With MS0, we obtain for MgHg3S4 in R3m (+2.4% biaxial strain in the (0001) plane, other dimensions held) a strain energy E$_s$ of 11.19 meV per atom and a mean in-plane stress σ$_∥$ (positive = tensile) of 2.962 GPa.
With r2SCAN, we obtain for LaTiAl$_2$O$_6$ in P4/mmm (at the lattice parameters of LaYAl$_2$O$_6$) a nearest-neighbor distance averaged over all atoms of 1.998 Å and a mean distance d$_{avg}$ of the 12 nearest atoms from the Ti site of 2.592 Å.
With AM05, we obtain for W2C in P-31m a density of electronic states g(E) within roughly 0.2 eV on either side of the Fermi level of 0.564 states/eV per atom.
Calculations on alpha-cristobalite silicon dioxide in P4$_1$2$_1$2 with PET-MAD-S 1.6 (machine-learned potential) yield a volume per atom of 14 A^3/atom. In experiments on it, the volume is 14.27 Å³/atom (diffraction).
Calculations on NiAg$_4$ in Immm with EAM (force field) yield a volume per atom of 16 A^3/atom.
With rVV10, we obtain for C$_{12}$H$_{12}$S$_4$ in P2$_1$/c (4 GPa) a conduction-band effective mass of 5.84 mₑ.
Calculations on C$_4$H$_4$As$_8$ in P2$_1$/c (6 GPa) with LDA yield a computed electronic band gap of 0.0 eV.
With PBEsol, we obtain for stolzite (lead(II) tungstate) a m$_h$* (harmonic average over directions) of 1.395 mₑ.